First-principles data

MnBi2Te4 [R-3m, No. 166], Vac_Mn[0] defect, vs. pure elements, 28 atoms/cell by SevenNet-l3i5 (machine-learned potential) (remark: doubtful: it includes the strain energy of another functional's geometry) => formation enthalpy 0.0 eV
WMo3S3Se5 [P3m1, No. 156], N_S defect (site 3 of 3), with 11.1% nitrogen by PBE+D3(BJ) => calculated occupied-unoccupied gap 0.000 eV
spinel Zn2SnO4 [Fd-3m], neutral Zn vacancy, 28-atom cell by PBE+D3 => net spin magnetization integrated over the cell 2 Bohr magnetons, maximum local spin moment 0.195 Bohr magnetons
(110)-oriented NiCoAl surface [F-43m, No. 216], film 3.9 angstroms in thickness by LDA => magnetic moment 0.6 μB per atom
(111)-oriented LiAu3 surface [Pm-3m, No. 221], film 9.2 angstroms in thickness by SevenNet-l3i5 (machine-learned potential) => surface energy γ 0.6 J m-2
K3LiNb4O12 [R3m] by LDA => volume 12 Å^3/atom
(0001)-oriented alpha-quartz silicon dioxide surface, film 7.3 angstroms in thickness by HSE06@PBE => electron affinity (EA) 4.3 eV [observed: SiO2 (amorphous): electron affinity = 0.9 eV (298 K)]
NbW2SnS8 [P-6m2, No. 187], Sn_S[0] defect (site 1 of 4), periodic cell with 36 atoms by r²SCAN+rVV10 => average outward displacement of the defect's nearest neighbors 0.041 Å, maximum displacement of a host atom from its unrelaxed position 0.406 Å
defect chalcopyrite HgGa2Se4 [I-4], Bi substituting for Se, 5% Bi by LDA => net spin magnetization integrated over the cell 0.978 Bohr magnetons, maximum local spin moment 0.495 Bohr magnetons
(010)-oriented TiTa surface [Cmmm, No. 65], film 9.2 angstroms in thickness by PBEsol => E_vac − EF 4.7 eV
CaZn2Sb2, (10-11)-oriented film, thickness ≈ 14 Å, Cd substituted for the outermost Zn by vdW-DF-cx => electron affinity (EA) 3.4 eV
LiBC5 [Amm2, No. 38], Ni_Li defect, with 25% nickel by PBE => unit-cell parameter a 3.761 Å, unit-cell parameter b 7.632 Å, lattice parameter c 4.438 Å, average distance from the dopant site to its 12 nearest neighbors 2.381 Å, relative change in mean atomic volume -2.332 %
I-copper tungsten sulfide [I-42m, No. 121], 2D sheet, 3-layer slab by SCAN => electron affinity (EA) 4.3 eV
K2TaNbO6 [Fm-3m, No. 225] by SevenNet-0+D3(BJ) (machine-learned potential) => formation enthalpy -2.7 eV/atom
Cu2CdSn [P-6m2], (11-20) surface, 6.3 Å film by PBE => DOS within ~0.2 eV of EF 0.522 states/eV per atom
zirconium diselenide, P_Se defect in a sheet, with 7.14% phosphorus by PBEsol => thickness between the outermost atoms 3.216 Å, average distance from the dopant site to its 3 nearest neighbors 2.529 Å, ΔA_atom/A_atom -1.743 %
hafnium monocarbide [P63mc, No. 186], Vac_Hf[0] defect (site 1 of 2), C-rich environment, 32 atoms per supercell by revPBE (remark: doubtful: it includes the strain energy of another functional's geometry) => formation enthalpy 7.6 eV
(11-20)-oriented InAl2NP2 surface [P3m1, No. 156], film 5.6 angstroms in thickness by MACE-MPA-0+D3(BJ) (machine-learned potential) => surface energy γ 0.7 J m-2
MoPI [P63mc, No. 186] by LDA (remark: doubtful: it includes the strain energy of another functional's geometry) => formation enthalpy -0.2 eV/atom
LaB2O4Br [P-1, No. 2] by MACE-MPA-0 (machine-learned potential) => θD^el 376.8 K
rhombohedral chromium trichloride by r2SCAN => harmonic mean of the directional hole effective masses 2.780 m₀, maximum local spin moment 2.956 Bohr magnetons [observed: ordered moment = 2.86 μB (single crystal, for Cr, 5.5 K, single-crystal neutron diffraction)]
TaMoTe2Se2, sheet by r2SCAN => mixing enthalpy ΔH_mix with respect to TaMoTe4 and TaMoSe4 in the same 2D structure 5.524 meV/atom
Al3PAs2 [P3m1], (11-20) surface, 5.9 Å film by PBEsol => VBM depth below vacuum 5.4 eV
HfTi2Nb2C2N3 [Imm2, No. 44] by r²SCAN+rVV10 (remark: doubtful: it includes the strain energy of another functional's geometry) => excess enthalpy over a mechanical mixture of Imm2 Ti3Nb2C2N3 and Imm2 Hf3Nb2C2N3 20.13 meV/atom
lead monoxide [Pmn21, No. 31], 2D sheet, 4-layer slab by HSE06@PBE => electron affinity (EA) 2.7 eV
Sc3AlN4 [I4/mmm, No. 139], C_N defect (next to 1 Al and 5 Sc), substituted fraction x = 1/16 by PBE => unit-cell parameter a 4.477 Å, lattice parameter c 8.782 Å, average distance from the dopant site to its 6 nearest neighbors 2.242 Å, relative change in mean atomic volume 1.055 %
WMoO6 [Pm, No. 6], 2D sheet, 2-layer slab by LDA (remark: doubtful) => electron affinity (EA) 7.4 eV
(100)-oriented GeSiO4 surface [Pmn21, No. 31], film 5.6 angstroms in thickness by PBEsol => surface energy γ 1.2 J m-2
lanthanum yttrium oxide [P3m1, No. 156], Ca_Y defect, with 16.7% calcium by PBEsol (remark: doubtful) => net spin magnetization integrated over the cell 0.000 Bohr magnetons, maximum local spin moment 0.000 Bohr magnetons
(10-10)-oriented wurtzite SiGe surface [P63mc, No. 186], hydrogen-terminated film, 13.5 Å thick by PBEsol => calculated energy gap 0.6 eV [observed: Si0.5Ge0.5 (alloy, amorphous): optical gap = 1.43 eV (film, hydrogenated a-Si,Ge:H, about 50 at.% Ge, magnetron sputtered, Tauc plot)]
Ta2O5 [Cmmm] by HSE06 => calculated minimum direct energy gap 4.201 eV [observed: Ta2O5 (Amm2): band gap = 4.0 eV (powder, diffuse reflectance)]
half-Heusler HfPdSn, Vac_Sn[0] defect, vs. pure elements, 24 atoms/cell by PET-OMat-S (machine-learned potential) => formation enthalpy 3.8 eV